{"compound": "VTaN2", "space_group": "P-6m2", "system": "(0001) in-plane biaxial strain of -2%", "method": "r²SCAN", "lowest optical phonon frequency at Γ (imaginary shown as negative) [cm^-1]": 232.2}
{"compound": "Ga3PAs2", "space_group": "P3m1", "method": "PBE", "mean atomic volume [Å³/atom]": 23.1}
{"compound": "ZrAl2SrO6", "space_group": "I-42m", "method": "PBEsol", "lattice parameter a [angstrom]": 5.192, "c-axis length [angstrom]": 7.498, "ρ [g/cm³]": 5.402, "mean nearest-neighbour (NN) spacing [angstrom]": 1.978, "minimum first-shell distance around Al [angstrom]": 1.874, "maximum first-shell Al–neighbour separation r_max [angstrom]": 1.914}
{"compound": "willemite-II Si3N4", "space_group": "I-43d", "method": "PBE0@PBE", "theoretical minimum vertical band gap [eV]": 6.440, "lab value": "Si3N4 (cubic spinel, Fd-3m): band gap = 4.8 eV (powder, soft X-ray absorption and emission spectroscopy)"}
{"compound": "Heusler SnAg2Li", "method": "LAK", "mean atomic volume [Å³/atom]": 19.8, "lab value": "volume = 17.90 Å³/atom (293 K, diffraction)"}
{"compound": "GaIn5Se5S", "space_group": "P3m1", "method": "PBE+D3", "remark": "doubtful: the gap is so narrow that the bands may be inverted", "directionally averaged hole effective mass (harmonic mean) [m_e]": 0.103}
{"compound": "SnCdZn3Ag3", "space_group": "Pmm2", "method": "PBEsol", "mean atomic volume [Å³/atom]": 18.0}
{"compound": "alpha-GeTe", "system": "4 GPa", "method": "PBE", "mean atomic volume [Å³/atom]": 25.5, "lab value": "GeTe (Fm-3m) at ambient pressure: volume = 27.27 Å³/atom (diffraction)"}
{"compound": "Ru2Mo2CP3", "space_group": "P3m1", "system": "(0001) in-plane biaxial strain of +2.25%", "method": "r²SCAN", "strain along the (0001) plane normal [%]": -1.518}
{"compound": "monoclinic GaInO3", "space_group": "C2/m", "system": "uniaxial ε_[010] = -1.5%, ε_⊥ = 0", "method": "PBEsol", "strain energy [meV/atom]": 2.510, "axial stress under uniaxial loading (tensile positive) [GPa]": -4.387}
{"compound": "Mo4S3Se3Te2", "space_group": "Pm", "method": "LDA", "mean atomic volume [Å³/atom]": 19.7}
{"compound": "RuIr", "space_group": "P-6m2", "system": "-2.4% biaxial strain in the (0001) plane", "method": "PBEsol", "remark": "doubtful", "strain energy [meV/atom]": 38.61}